Simulation summary

compound & symmetry & case & theory & remark & result & expt. \\
\hline
AgAlS$_{2}$ (silver thioaluminate) & R$\bar{3}$m, #166 & (11$\bar{2}$0) facet, film thickness 12.3 Å & r²SCAN+D3(BJ) & - & surface energy 0.71 J/m² & - \\
LaSb (lanthanum monoantimonide) & P4/mmm, #123 & (110) facet, film thickness 11.7 Å & r²SCAN+rVV10 & doubtful & density of states within about 0.2 eV of the Fermi level 0.413 states/eV per atom & - \\
Sc$_{4}$Ru$_{3}$Rh & Fmmm, #69 & - & DFT (r2SCAN) & - & volume 16.4 Å³ per atom & - \\
Fe$_{2}$Ni$_{3}$Cu & P4/mmm, #123 & (110) facet, film thickness 10.5 Å & r²SCAN+rVV10 & - & net moment 1.28 μB per atom & - \\
GdSi (gadolinium monosilicide) & Pnma, #62 & (010) facet, film thickness 5.8 Å & HISS & - & density of states within about 0.2 eV of the Fermi level 0.359 states/eV per atom; spin polarisation near the Fermi level 67.21 %; largest spin moment on one atom 7.299 μB & - \\
Ba3Hf2MoO9 & P-3m1 & neutral Ba vacancy (site 2 of 2), 30-atom cell, from the pure elements & DFT (r2SCAN) & - & defect formation energy 4.85 eV & - \\
SrCu$_{3}$O$_{4}$ & Cmmm, #65 & neutral strontium monovacancy, calculated in a cell of 32 atoms & r²SCAN+D3(BJ) & doubtful & net spin moment of the cell 2 μB; largest spin moment on one atom 0.533 μB & - \\
1T-tantalum disulphide & P$\bar{3}$m1, #164 & - & r²SCAN+D3(BJ) & - & volume 19.4 Å³ per atom & TaS2 (Fmm2): volume 35.06 Å³/atom (diffraction) \\
Cr$_{2}$Rh$_{5}$ & C2/c, #15 & (001) facet, film thickness 6.7 Å & DFT (r2SCAN) & doubtful & density of states within about 0.2 eV of the Fermi level 1.059 states/eV per atom; spin polarisation near the Fermi level 39.84 %; largest spin moment on one atom 3.405 μB & - \\
HfTa5Mo4 & P4/mmm & - & hybrid DFT (HSE06) & - & density of states within about 0.2 eV of the Fermi level 0.757 states/eV per atom & - \\
YNi$_{2}$Ga & R$\bar{3}$m, #166 & - & hybrid DFT (HSE06) & - & calculated band gap 0.00 eV & - \\
SrAuBi & P$\bar{6}$m2, #187 & (11$\bar{2}$0) facet, film thickness 7.2 Å & PET-OMat-S (machine-learned potential) & - & surface energy 0.49 J/m² & - \\